First-principles data

We ran r2SCAN meta-GGA on Ti6LiAs2 (P-62m, no. 189) and found that its computed bandgap energy is 0.0 eV. When Sn2Si3C4Ge (R3m, no. 160) (at 3 GPa) is calculated with r2SCAN+SOC, the average volume per atom is 14 A^3/atom. We ran SCAN on Mg3ZnN (Pm-3m, no. 221) and found that its density of states N(E) averaged over approximately EF ± 0.2 eV is 0.317 states/eV per atom. We ran PBEsol+D3(BJ) on Na2O (P42/mnm, no. 136) and found that its average volume per atom is 16 A^3/atom. In the lab, Na2O (Fm-3m) shows a volume of 14.25 Å³/atom (diffraction). We ran r2SCAN meta-GGA on calcite-type MgCO3 (at 10 GPa) and found that its cell length a is 4.557 Å, its unit-cell edge length c is 14.33 Å, its mass density is 3.261 g cm⁻³, its average nearest-neighbor distance is 1.433 Å, its shortest center-to-vertex distance in the C coordination polyhedron is 1.282 Å and its distance from C to its farthest first-shell neighbor is 1.282 Å. As measured, MgCO3 (R-3c) at ambient pressure has a = 4.635, c = 15.023 Å (diffraction) and a density of 2958 kg/m³ (293 K). When Mg3ZnNi2In3 (P-62m) is calculated with MACE-MPA-0 (machine-learned potential), the average volume per atom is 18 A^3/atom. When LuSbI6 (C2, no. 5) is calculated with optB88-vdW, the computed bandgap energy is 2.3 eV. We ran DFT (PBEsol) on SrCaLi2P2 (P-3m1) and found that its me* is 0.46 mₑ. We ran BEEF-vdW on SrZn2GeP (I4mm, no. 107) (remark: doubtful: it includes the strain energy of another functional's geometry) and found that its ΔEf is -0.4 eV/atom. We ran DFT-LDA on Al2In (C2/m, no. 12) (remark: doubtful: it includes the strain energy of another functional's geometry) and found that its ΔEf is 0.1 eV/atom. We ran DFT (PBEsol) on CaZrSb2 (Cm, no. 8) and found that its density of states N(E) averaged over approximately EF ± 0.4 eV is 0.352 states/eV per atom. We ran SevenNet-l3i5 (machine-learned potential) on ZrNbVN3 (P-3m1, no. 164) (remark: without LO-TO splitting) and found that its highest optical phonon frequency at Γ is 894 cm-1. We ran DD-RSH-CAM on K3ClBr2 (P-3m1, no. 164) (at 1.5 GPa) and found that its computed min. direct gap is 8.109 eV. We ran r2SCAN meta-GGA on BaSnHgO2Cl2 (Cm, no. 8) (with the lattice vectors of SnPbHgO2Cl2) and found that its computed bandgap energy is 2.6 eV. We ran HSE06 hybrid DFT on Ca5OSe4 (I-4m2, no. 119) and found that its frequency of the lowest Γ-point optical mode (negative values denote imaginary frequencies) is 30.52 cm-1. We ran GW (G0W0 from r2SCAN) on Ga2AlAs3 (I-4m2, no. 119) (with the lattice vectors of Ga2AlP3) and found that its computed min. direct gap is 2.138 eV.